- CrSBr (Pmmn), spins alternating (110) planes: r²SCAN (remark: doubtful: it includes the strain energy of another functional's geometry) energy difference ΔE relative to the ferromagnetically initialised solution 76.02 meV per Cr atom
- YGaN2 (R-3m): GGA-PBEsol theoretical density 6.564 g/cm3, ⟨d_NN⟩ 2.249 angstrom, lattice parameter a 3.277 angstrom, lattice constant c 15.23 angstrom, Y-site bond length averaged over the 6 nearest neighbours 2.343 angstrom
- hexagonal Ti3AlSi2 (P6_3/mmc): GGA-PBE D(E) averaged from about 0.4 eV below to about 0.4 eV above E_F 0.605 states/eV per atom
- monoclinic TiNiGeSi (Pm), +3% axial strain in the [100] direction: PET-OMat-S (machine-learned potential) mean atomic volume 14.5 Å^3/atom
- orthorhombic Y3In5N8 (Cmm2), under biaxial strain of +1.2% in the (001) plane: HSE06@PBE computed minimum direct energy gap 1.904 eV
- orthorhombic Ag5CuSn2 (Pmm2): PBE+D3 (remark: doubtful: it includes the strain energy of another functional's geometry) E_form 0.01 eV atom⁻¹
- hexagonal LaSi2 (lanthanum disilicide) (P6/mmm): PET-OMat-S (machine-learned potential) mean atomic volume 21.6 Å^3/atom
- trigonal CSi3 (P3m1), under biaxial strain of +1% in the (0001) plane: r²SCAN out-of-plane strain normal to (0001) -0.391 %
- γ-tungsten(VI) oxide: GGA-PBE (remark: doubtful: it includes the strain energy of another functional's geometry) E_form -2.16 eV atom⁻¹ [measured: formation enthalpy = -842.9 kJ/mol]
- Sc3InN4 (Pmmm): GGA-PBE (remark: doubtful) ε(0) 58.0
- ZrMoN2 (R-3m): MACE-MPA-0 (machine-learned potential) Hill-averaged shear modulus G_H 69.47 GPa, Hill Young's modulus E_H 189.0 GPa, C11 322.7 GPa, C12 179.5 GPa, C13 188.1 GPa, C33 272.7 GPa
- hexagonal Ti3W2Si3 (P6_3/mcm): MACE-MPA-0 (machine-learned potential) Hill-averaged shear modulus G_H 110.8 GPa, Hill Young's modulus E_H 280.6 GPa, C11 387.9 GPa, C12 136.6 GPa, C13 74.01 GPa, C33 456.0 GPa
- ZrTi3O8 (P-4m2), -2.4% biaxial strain in the (001) plane: GGA-PBE out-of-plane strain normal to (001) 3.549 %
- tetragonal Cd2ZnN2 (I4/mmm): GGA-PBE mean atomic volume 15.1 Å^3/atom
- AuCu3-type LaBi3: GGA-PBE computed band gap 0.00 eV
- B1 sodium iodide, -1.5% axial strain in the [111] direction: MACE-MPA-0 (machine-learned potential) mean atomic volume 34.7 Å^3/atom [measured: unstrained NaI (Fm-3m): volume = 33.90 Å³/atom (diffraction)]
- cubic Ba2TiReO6 (Fm-3m): r²SCAN D(E) averaged from about 0.2 eV below to about 0.2 eV above E_F 0.291 states/eV per atom, near-E_F spin polarization 34.33 %, largest on-site spin moment 1.704 μB
- trigonal Cu2InGaO4 (P-3m1), +1.2% axial strain in the [1-100] direction: GGA-PBEsol (remark: doubtful) direction-averaged hole mass m_h (harmonic mean) 2.879 m_e
- rhombohedral AuAgAl (R3m), in the unit cell of AuAgIn: r²SCAN ⟨d_NN⟩ 2.745 angstrom, Al-site bond length averaged over the 12 nearest neighbours 2.967 angstrom
- orthorhombic InB5P6 (Amm2): r²SCAN computed band gap 0.00 eV
- triclinic KLi3GeO4 (P-1), -1.5% biaxial strain in (001), no Poisson relaxation: PBE0@PBE computed band gap 6.35 eV
- rutile TiO2 (P42/mnm): GGA-PBEsol Hill-averaged shear modulus G_H 112.1 GPa, Hill Young's modulus E_H 288.9 GPa, C11 278.0 GPa, C12 195.5 GPa, C13 162.1 GPa [measured: shear modulus = 111.6 GPa (Hill average of measured elastic constants), Young's modulus = 283 GPa (rutile, ceramic), C11 = 269 GPa, C12 = 177 GPa, C13 = 149 GPa (rutile, single crystal, 293 K)]
- trigonal VMoC (P3m1), under biaxial strain of -0.5% in the (11-20) plane: rev-vdW-DF2 mean atomic volume 11.6 Å^3/atom
- rhombohedral Ga2PSb (R3m), at 8 GPa: GGA-PBEsol mean atomic volume 21.9 Å^3/atom